Experimentally, undoped CuCNS (beta, hexagonal (rhombohedral), R3m) has a band gap of 3.6 eV (powder, UV-visible absorption). We ran DFT-HSE06 on the point defect Fe_Cu in rhombohedral β-CuCNS (on 1 of 8 sublattice sites) and found that its calculated widest gap near the Fermi level is 2.494 eV, its calculated gap between filled and empty levels is 2.494 eV, its net spin moment of the cell is 3 μB and its largest spin moment on one atom is 2.586 μB.
When Cu substituting for Zn in BeZnSi2P4 in I-4 (1 in 4) is calculated with DFT-HSE06, the calculated widest gap near the Fermi level is 1.662 eV and the calculated gap between filled and empty levels is 0.000 eV.
Experimentally, undoped Nb4Ba5O15 (P-3m1) has a band gap of 3.59 eV (powder, UV-vis diffuse reflectance). We ran DFT-HSE06 on the point defect Ni_Nb (3-fold site) in hexagonal perovskite Nb4Ba5O15 (on 1 of 4 sublattice sites) and found that its calculated widest gap near the Fermi level is 1.089 eV, its calculated gap between filled and empty levels is 1.089 eV, its net spin moment of the cell is 1 μB and its largest spin moment on one atom is 0.442 μB.
We ran DD-r2SCANH on the point defect C_Ge (site 7 of 7) in monoclinic SnSi6Ge7 in Cm (on 1 of 21 sublattice sites) and found that its calculated widest gap near the Fermi level is 0.775 eV and its calculated gap between filled and empty levels is 0.775 eV.
When a sheet of LaHI2 is calculated with HSEsol, the calculated widest gap near the Fermi level is 4.144 eV and the calculated gap between filled and empty levels is 4.144 eV.
As measured, undoped BaZrO3 (cubic perovskite, Pm-3m) has a band gap of 5.3 eV. When the point defect P_O in cubic barium zirconate (on 1 of 24 sublattice sites) is calculated with rev-vdW-DF2, the calculated widest gap near the Fermi level is 1.448 eV and the calculated gap between filled and empty levels is 0.146 eV.
Measurements on undoped CuBS2 (I-42d) find a band gap of 3.61 eV (powder, UV-Vis diffuse reflectance). We ran DFT-HSE06 on the point defect Cd_B in chalcopyrite CuBS2 (on 1 of 10 sublattice sites) and found that its calculated widest gap near the Fermi level is 2.878 eV and its calculated gap between filled and empty levels is 0.000 eV.
We ran DFT-r2SCAN on cubic TiTlCs2Cl6 in Fm-3m (remark: doubtful: the cells may be in different spin or electronic states, so their differences needn't come from the stated change) and found that its calculated widest gap near the Fermi level is 2.377 eV.
We ran r2SCAN+D3(BJ)-ATM on the point defect Te_Br in monoclinic ZrSe2Br2 in C2/m (on 1 of 12 sublattice sites) and found that its calculated widest gap near the Fermi level is 0.675 eV and its calculated gap between filled and empty levels is 0.675 eV.
When undoped GaP (F-43m) is measured, the band gap is 2.26 eV (approximate). We ran CAM-B3LYP on N substituting for P in GaP in P42/mnm (1 in 16) and found that its calculated widest gap near the Fermi level is 4.321 eV and its calculated gap between filled and empty levels is 4.321 eV.
When LiTaO3 (R3c) is measured, the band gap is 4.5 eV (UV absorption edge). We ran DFT-HSE06 on LiNbO3-type lithium tantalate and found that its calculated widest gap near the Fermi level is 5.293 eV and its calculated gap between filled and empty levels is 5.293 eV.
When the point defect Rh_Se (q = 0) in rhombohedral RhNaSe2 in R-3m (supercell size: 28 atoms) is calculated with r2SCAN50 (remark: doubtful), the calculated widest gap near the Fermi level is 3.678 eV.
In the lab, ZnSnO3 (R3c) shows a band gap of 3.4 eV. We ran SCAN on LiNbO3-type zinc metastannate and found that its calculated widest gap near the Fermi level is 1.914 eV and its calculated gap between filled and empty levels is 1.914 eV.
When Al substituting for Hg (site 2 of 2) in HgZn3Se4 in Cm (16.7% Al) is calculated with DFT-HSE06, the calculated widest gap near the Fermi level is 1.533 eV and the calculated gap between filled and empty levels is 0.000 eV.
When wurtzite-derived zinc silicon nitride is calculated with DFT-HSE06, the calculated widest gap near the Fermi level is 4.819 eV and the calculated gap between filled and empty levels is 4.819 eV.
In experiments on undoped InSe (R3m), the band gap is 1.26 eV (300 K, Photoluminescence). When the point defect Ir_Se (site 1 of 2) in 3R-indium monoselenide (7.14% Ir doping) is calculated with rVV10, the calculated widest gap near the Fermi level is 0.342 eV and the calculated gap between filled and empty levels is 0.000 eV.
We ran DD-RSH-CAM on the point defect C_O (next to 4 La) in pyrochlore lanthanum zirconate (on 1 of 28 sublattice sites) (remark: doubtful: the run may have ended in a false, metastable or unconverged electronic or spin state) and found that its calculated widest gap near the Fermi level is 2.159 eV and its calculated gap between filled and empty levels is 0.000 eV.
We ran DFT-HSE06 on the point defect S_F in tetragonal FeKFCl2 in P4/mmm (on 1 of 6 sublattice sites) (remark: doubtful) and found that its calculated widest gap near the Fermi level is 1.714 eV.
We ran DFT-HSE06 on S substituting for O in BaB2PbO6 in R-3 (1 in 24) and found that its calculated widest gap near the Fermi level is 3.113 eV and its calculated gap between filled and empty levels is 3.113 eV.
Experimentally, Ga0.25Al0.75As (alloy, F-43m) has a band gap of 2.0 eV (300 K, indirect, Schottky barrier photoresponse). We ran TM on GaAl3As4 in I-42m and found that its calculated widest gap near the Fermi level is 1.453 eV and its calculated gap between filled and empty levels is 1.453 eV.
We ran DFT-HSE06 on the point defect Sb_Se in orthorhombic SrSeO3 (strontium selenite) in Pnma (12.5% Sb doping) and found that its calculated widest gap near the Fermi level is 2.571 eV, its calculated gap between filled and empty levels is 1.323 eV, its net spin moment of the cell is 1 μB and its largest spin moment on one atom is 0.234 μB.
We ran DFT-PBEsol on rhombohedral AuBa2O2Br in R-3m and found that its calculated widest gap near the Fermi level is 2.200 eV and its calculated gap between filled and empty levels is 2.200 eV.
As measured, Rb2TeI6 (P4/mnc) has an optical gap of 1.43 eV (optical). We ran DFT-HSE06 on tetragonal rubidium hexaiodotellurate and found that its calculated widest gap near the Fermi level is 2.154 eV and its calculated gap between filled and empty levels is 2.154 eV.
In experiments on undoped AgGaS2 (I-42d), the band gap is 2.7 eV. We ran DFT-PBEsol on the point defect P_Ag in chalcopyrite silver thiogallate (on 1 of 10 sublattice sites) (remark: doubtful) and found that its calculated widest gap near the Fermi level is 0.547 eV.
We ran DFT (LDA) on tetragonal Y2SrF8 in P4/mmm and found that its calculated widest gap near the Fermi level is 6.488 eV and its calculated gap between filled and empty levels is 6.488 eV.
We ran DFT-HSE06 on the point defect Ni_Fe in trigonal Fe3Sr3Si2SbO14 in P321 (on 1 of 6 sublattice sites) (remark: not the ground state) and found that its calculated widest gap near the Fermi level is 2.910 eV, its calculated gap between filled and empty levels is 2.910 eV, its net spin moment of the cell is 28 μB and its largest spin moment on one atom is 4.022 μB.
When LiNbO3-type ZnGeO3 in R3c is calculated with DFT-HSE06, the calculated widest gap near the Fermi level is 3.712 eV and the calculated gap between filled and empty levels is 3.712 eV.
When monoclinic KP2BiSe6 in P2_1 is calculated with DFT-HSE06, the calculated widest gap near the Fermi level is 2.652 eV and the calculated gap between filled and empty levels is 2.652 eV.
When TaBiBa2O6 (R-3) is measured, the band gap is 3.2 eV (film, 40 nm, optical absorption). When rhombohedral TaBiBa2O6 in R-3 is calculated with DFT-HSE06, the calculated widest gap near the Fermi level is 3.611 eV and the calculated gap between filled and empty levels is 3.611 eV.
In experiments on Cd0.4Zn0.6Te (alloy, zinc blende, F-43m), the optical gap is 1.7 eV (film, direct; thermally evaporated, annealed at 400 C in Ar, UV-VIS-NIR spectroscopy). We ran DFT-HSE06 on rhombohedral ordered Cd0.4Zn0.6Te in R3m and found that its calculated widest gap near the Fermi level is 1.712 eV and its calculated gap between filled and empty levels is 1.712 eV.
When tetragonal ordered Mg0.2Cd0.8S in I-4m2 is calculated with DD-RSH-CAM, the calculated widest gap near the Fermi level is 3.109 eV and the calculated gap between filled and empty levels is 3.109 eV.
We ran mBEEF on Si substituting for N in Sr2H3NO6 in P-62m (16.7% Si) and found that its calculated widest gap near the Fermi level is 3.297 eV and its calculated gap between filled and empty levels is 0.000 eV.